{"formula": "CsCl-type PdAl", "xc": "r2SCAN-L", "volume [Å³/atom]": 14}
{"formula": "monoclinic Na7Co2O6", "sg": "C2/c, #15", "measured": "volume = 14.47 Å³/atom (diffraction)", "xc": "vdW-DF2", "volume [Å³/atom]": 15}
{"formula": "orthorhombic BaV2O5(SeO3)", "sg": "Pnma, #62", "measured": "band gap = 2.13 eV (powder, UV-vis diffuse reflectance)", "xc": "SCAN", "theoretical least direct gap [eV]": 2.23}
{"formula": "tetragonal Fe2As", "sg": "P4/nmm, #129", "measured": "volume = 13.10 Å³/atom (diffraction)", "xc": "vdW-DF2", "volume [Å³/atom]": 15}
{"formula": "CaMgSi2O6 diopside", "measured": "volume = 10.98 Å³/atom (diffraction)", "xc": "rVV10", "volume [Å³/atom]": 11}
{"formula": "orthorhombic Ba3Gd2P4S16", "sg": "Pbcn, #60", "measured": "a = 19.127, b = 10.28, c = 12.648 Å (293 K, diffraction, on the paper's own axes)", "xc": "r2SCAN meta-GGA", "lattice constant a [Å]": 19.313, "lattice constant b [Å]": 10.374, "lattice constant c [Å]": 12.767}
{"formula": "Ru", "measured": "a = 2.704, c = 4.278 Å (powder, X-ray diffraction)", "xc": "PBE0", "lattice constant a [Å]": 2.684, "lattice constant c [Å]": 4.230}
{"formula": "C15 MgCu2", "measured": "formation enthalpy = -0.1202 eV/atom (powder, solution calorimetry in liquid aluminium)", "xc": "r2SCAN meta-GGA", "energy of formation [eV/atom]": -0.1}